Calculated properties

CuO (Cccm) was studied in r2SCANh, where its cell volume per atom equals 9.7 Å3/atom. In the lab, CuO (C2/c) shows a volume of 10.11 Å³/atom (diffraction).
Within r2SCAN, MgBe2AlP3 (P6_3mc) is found to have a cell volume per atom of 16.0 Å3/atom.
luzonite-type InGa3P4 (P-43m) was studied in r2SCAN, where its cell volume per atom equals 21.6 Å3/atom.
C3Sb5As (Cmm2) was studied in r2SCAN+rVV10, where its cell volume per atom equals 21.8 Å3/atom.